Simulation summary

monoclinic AsSb3 [Cm], (100) plane strained biaxially by +0.5% | r²SCAN (remark: doubtful) | density of states within about 0.2 eV of the Fermi energy: 0.040 states/eV per atom
trigonal intermetallic RuNi2Al6 [P-3m1] | WC | density of states within about 0.2 eV of the Fermi energy: 0.495 states/eV per atom
hcp Co [P63/mmc], +2.4% biaxial strain in the (0001) plane | PBEsol | density of states within about 0.2 eV of the Fermi energy: 0.862 states/eV per atom | near-E_F spin polarization: -62.43 % | largest local spin magnetic moment μ_spin: 1.608 μB | strain energy: 17.33 meV per atom | mean in-plane stress (negative in compression): 10.96 GPa [experimental value: unstrained Co (P63/mmc): ordered moment = 1.71 μB (powder, for Co)]
trigonal Mn2PI [P3m1] | rev-vdW-DF2 (remark: not the ground state) | density of states within about 0.2 eV of the Fermi energy: 1.140 states/eV per atom | average v_F: 1.429 10⁵ m/s | near-E_F spin polarization: -68.33 % | largest local spin magnetic moment μ_spin: 4.102 μB
orthorhombic BaY2CuO5 (barium yttrium copper oxide) [Immm] | LDA+U (remark: doubtful) | density of states within about 0.2 eV of the Fermi energy: 0.088 states/eV per atom
A15 GaV3 [Pm-3n] | WC | density of states within about 0.2 eV of the Fermi energy: 1.824 states/eV per atom
trigonal WNbS2Te2 [P3m1] | PBE+D3(BJ) | density of states within about 0.2 eV of the Fermi energy: 0.636 states/eV per atom
B2 HfCo [Pm-3m] | LDA (remark: not the ground state) | density of states within about 0.2 eV of the Fermi energy: 1.009 states/eV per atom | average v_F: 4.382 10⁵ m/s | Voigt–Reuss–Hill shear modulus: 50.87 GPa | Hill-averaged Young's modulus: 140.4 GPa | elastic stiffness coefficient c11: 257.4 GPa | elastic stiffness coefficient c12: 163.0 GPa
Nb2S3Se, freestanding sheet, biaxially strained in plane by +4.8% | GFN1-xTB (tight binding) | density of states within about 0.2 eV of the Fermi energy: 1.494 states/eV per atom | strain energy: 34.19 meV per atom | average in-plane stress σ_2D (+ tensile, − compressive): 3.240 N/m
B2 AlCo [Pm-3m], external pressure of 3 GPa | PBE | density of states within about 0.2 eV of the Fermi energy: 0.419 states/eV per atom | average v_F: 2.861 10⁵ m/s
CoFe [R-3m], +0.75% uniaxial strain along [0001] | PBEsol (remark: doubtful) | density of states within about 0.2 eV of the Fermi energy: 1.260 states/eV per atom | near-E_F spin polarization: -33.05 %
trigonal HfTe2 (hafnium telluride) [P-3m1] | LDA | density of states within about 0.2 eV of the Fermi energy: 0.305 states/eV per atom | average v_F: 5.536 10⁵ m/s | Voigt–Reuss–Hill shear modulus: 27.64 GPa | Hill-averaged Young's modulus: 66.86 GPa | elastic stiffness coefficient c11: 88.09 GPa | elastic stiffness coefficient c12: 18.83 GPa